Se [P3121] (-2% uniaxial strain along [11-20]) was studied in PBE+D3(BJ), where its average volume per atom equals 24.2 Å³/atom. Experimentally, unstrained Se (P3121) has a volume of 27.26 Å³/atom (diffraction).

Within DFT-LDA, SnSiO4 [Cmmm] (remark: without LO-TO splitting) is found to have a highest optical phonon frequency at Γ of 843 1/cm.

HgCdSTe [Pmm2] (+0.5% biaxial strain in the (001) plane) was studied in PET-MAD-S 1.6 (machine-learned potential), where its average volume per atom equals 30.3 Å³/atom.

Within DFT (PBEsol), FeLaO3 [P3m1] is found to have a hole effective mass m_h* harmonically averaged over directions of 2.075 m_0 and a maximum local spin moment of 3.520 Bohr magnetons. When FeLaO3 (Pnma) is measured, the ordered moment is 4.6 μB (for Fe).

Within PBE+D3(BJ), B2NP [Cmm2] (at 3 GPa) is found to have an average volume per atom of 11.6 Å³/atom.

SrMnOS [Pmmm] was studied in DFT (PBE), where its magnetic moment equals 1.00 μ_B/atom.

Within DFT (PBE), hcp Nb [P63/mmc] is found to have an average volume per atom of 18.6 Å³/atom. When Nb (Im-3m) is measured, the volume is 18.56 Å³/atom (diffraction).

TaBiO2Se2 [Cmmm] was studied in DFT (PBE), where its density of states within about 0.2 eV of the Fermi energy equals 0.362 states/eV per atom.

β-MoGe2 [I4/mmm] (+0.5% biaxial strain in the (001) plane) was studied in PET-MAD-S 1.6 (machine-learned potential), where its average volume per atom equals 15.1 Å³/atom. Experimentally, unstrained MoGe2 (Pnma) has a volume of 15.65 Å³/atom (diffraction).

Within DFT (PBEsol), Zn4S3Se [P3m1] is found to have a C33 of 140.1 GPa and a C44 of 27.47 GPa.

Within r2SCAN meta-GGA, Na2TaNbO6 [P4/mmm] (remark: doubtful) is found to have a hole effective mass m_h* harmonically averaged over directions of 1.652 m_0.

Within RPBE, a 2D sheet of Bi2As2SeTe2S3 (remark: doubtful) is found to have an electron affinity of 4.83 eV.